Computed values

GGA-PBEsol run on Fe3In2 (R-3m) finished: calculated energy band gap = 0.00 eV
PET-MAD-S 1.6 (machine-learned potential) run on SnSi9 (R3m, rhombohedral) finished: Voigt–Reuss–Hill shear modulus = 48.76 GPa, Young's modulus (Voigt–Reuss–Hill average) = 121.5 GPa, Poisson's ratio from the Hill-averaged bulk and shear moduli = 0.246, theoretical Vickers hardness (Hv, empirical model) = 7.362 GPa, longitudinal sound velocity vl (polycrystalline) = 7.096 km s⁻¹, vt (polycrystal) = 4.118 km s⁻¹
DFT-LDA run on PbSn2Si (P3m1, trigonal) (remark: doubtful: it includes the strain energy of another functional's geometry) finished: formation enthalpy = 0.22 eV/atom
GGA-PBEsol run on Cd2SeTe (R3m, rhombohedral) finished: V/N = 30.9 Å3/atom
GGA-PBE run on W4NS (I-4m2) finished: V/N = 14.0 Å3/atom
AM05 run on CoNiMn2 (C2/m, monoclinic), at 7.5 GPa finished: mean density of states in a window of roughly ±0.2 eV centred on EF = 1.562 states/eV per atom, ⟨vF⟩ = 2.552 10⁵ m/s
MACE-MPA-0 (machine-learned potential) run on GaAu2 (I4/mmm, tetragonal) (remark: doubtful: it relaxed to a cell whose proportions differ from the given one's by over 8%) finished: V/N = 18.1 Å3/atom; vs expt.: GaAu2 (Cmc21): volume = 16.81 Å³/atom (diffraction)
MACE-MPA-0 (machine-learned potential) run on Pb2SSe (R-3m) finished: V/N = 28.7 Å3/atom